Benchmark for C3H3NOS2 (P21/c)

Volume
- calculated, r2SCAN+rVV10: 12.8 Å³/atom
- measured: 13.11 Å³/atom (173 K, diffraction)